DFT results

[DFT-PBEsol] anatase-type ZrO2, uniaxial [001] strain of -0.5%: volume = 14.2 Å³ per atom; vs experiment: unstrained ZrO2 (P21/c): volume 11.73 Å³/atom (298 K, diffraction)
[DFT-PBEsol] GeS, isolated sheet: electron effective mass = 0.17 electron masses
[DFT-PBE] PbFCl-type YOCl, +1.5% (110) biaxial strain: strain normal to the (110) plane = -0.835 %
[PET-OMat-S (machine-learned potential)] Pt4B3 (C2/c): bulk modulus = 203 GPa
[PET-OMat-S (machine-learned potential)] PtPdSi2 (Pmn2_1), +0.8% (001) biaxial strain: energy relative to the unstrained cell = 1.474 meV/atom, mean in-plane stress, positive in tension = 1.903 GPa
[MACE-MPA-0 (machine-learned potential)] HfVP2 (Imm2): formation energy = -0.92 eV per atom
[DFT-r2SCAN] In3AlN4 (Pc), +1% (001) biaxial strain: theoretical smallest direct gap = 0.707 eV
[HSE06@PBE] calcite-type ZnCO3, under 15 GPa pressure: theoretical smallest direct gap = 7.035 eV
[DFT-PBE] TiNi (P-6m2): volume = 13.8 Å³ per atom; vs experiment: TiNi (P21/m): volume 13.70 Å³/atom (diffraction)
[SevenNet-0 (machine-learned potential)] InGaScAs3 (P3m1): bulk modulus = 50 GPa
[PET-OMAD-S (machine-learned potential)] HfVWC2 (R3m): elastic constant C44 = 108.0 GPa, Poisson's ratio (Hill average) = 0.276, longitudinal speed of sound in a polycrystal = 5.688 km/s, transverse speed of sound in a polycrystal = 3.163 km/s, elastic Debye temperature = 460.7 K
[GW (G₀W₀@LDA)] CsLi3S2 (P-3m1), -1% (0001) biaxial strain: theoretical band gap = 4.43 eV
[DFT-PBEsol] bct Sn (I4/mmm), +1.2% biaxial strain in the (110) plane: density of states within about 0.2 eV of the Fermi level = 0.519 states/eV per atom, mean Fermi velocity = 15.40 10⁵ m/s, mean in-plane stress, positive in tension = 0.716 GPa
[DFT-r2SCAN] PtPd5Si3 (Amm2): volume = 14.3 Å³ per atom
[DFT-PBE] FeLa2BiO6 (R-3), +1.6% strain along the [1-100] axis, no transverse cell relaxation: magnetic moment = 0.50 μB per atom
[DFT-PBE] Ba2H6CoO6 (P2_1/c), +3.6% (010) biaxial strain, out-of-plane dimension fixed: mean distance to the nearest neighbour = 1.276 Å, shortest distance from Co to its first shell of neighbours = 2.054 Å, longest distance from Co to its first shell of neighbours = 2.148 Å
[SCAN] Cs2ClBr (P4/mmm): theoretical band gap = 5.37 eV
[PET-OMAD-S (machine-learned potential)] In8WSSe6 (P3m1) (remark: doubtful: it includes the strain energy of another functional's geometry): formation energy = -0.18 eV per atom
[SevenNet-l3i5 (machine-learned potential)] NaCuO (I4/mmm), -4.5% (100) biaxial strain: volume = 14.7 Å³ per atom; vs experiment: unstrained NaCuO (I4/mmm): volume 15.27 Å³/atom (diffraction)
[DFT-PBE] YAlO3 (R3): volume = 12.3 Å³ per atom; vs experiment: YAlO3 (P63/mmc): volume 12.34 Å³/atom (diffraction)
[DFT-PBEsol] NbWGe2Si2 (Cm), +1% biaxial strain in the (001) plane: volume = 14.8 Å³ per atom
[PET-OMat-S (machine-learned potential)] Sn2STe (P4/mmm): formation energy = -0.28 eV per atom
[DFT-r2SCAN] Li12Bi4SO11 (Amm2): theoretical band gap = 0.00 eV
[MACE-MPA-0 (machine-learned potential)] NaLaTi2O6 (P4/mmm) (remark: without LO-TO splitting): highest zone-center phonon = 781 cm⁻¹